Calculations on Co1 Mn2 Sn1 (space group F-43m) (+2% biaxial strain parallel to (111)) with MACE-MPA-0 (machine-learned potential) yield a volume of 14.3 Å³ per atom.

Calculations on Ga2 Ge1 O4 (space group Ama2) with r2SCAN+rVV10 yield a volume of 14.4 Å³ per atom.

Calculations on PtAgZn2 (space group Fm-3m) with HISS yield a volume of 14.9 Å³ per atom.

Calculations on ordered In0.25Al0.75P0.5Sb0.5 (space group P3m1) with HSE06 yield a volume of 26.1 Å³ per atom.

Calculations on Hg3NCl3 (space group Pm) with r2SCAN yield a volume of 25.1 Å³ per atom.

Calculations on Co1 Li2 O4 Sn1 (space group P2/m) with MACE-MPA-0 (machine-learned potential) yield a volume of 10.3 Å³ per atom.

Calculations on Ag1 Ca10 Cu1 (space group I4/mmm) (+1.2% biaxial strain parallel to (110)) with r2SCAN+rVV10 yield a volume of 36.3 Å³ per atom.

With PET-OMat-S (machine-learned potential), we obtain for Cr3 Fe1 Mo2 (space group R-3m) (uniaxial strain ∥ [11-20]: -3%) a volume of 12.7 Å³ per atom.

Calculations on ordered In0.75Ga0.25Sb (space group P-4m2) with LDA yield a volume of 32.2 Å³ per atom.

With LDA, we obtain for CaMg2Sb2 (space group P-3m1) a volume of 26.7 Å³ per atom. Experimentally, it has a volume of 28.51 Å³/atom (diffraction).

Calculations on As5 B1 Ga4 (space group I-4m2) (uniaxial strain ∥ [100]: -1%) with HSE06 yield a volume of 20.8 Å³ per atom.

With PBEsol, we obtain for La1 Ni1 Pt1 Sn1 (space group R3m) a volume of 20.9 Å³ per atom.

Calculations on Co1 Rh1 Si4 (space group P4/mmm) with r2SCAN yield a volume of 13.6 Å³ per atom.

Calculations on CsGeSbBr6 (space group P312) with PET-OMAD-S (machine-learned potential) yield a volume of 39.9 Å³ per atom.

With PBEsol, we obtain for La1 Se4 Y3 (space group Pm-3m) a volume of 24.2 Å³ per atom.

With r2SCAN+D4, we obtain for SrMg2O3 (space group Immm) a volume of 12.1 Å³ per atom.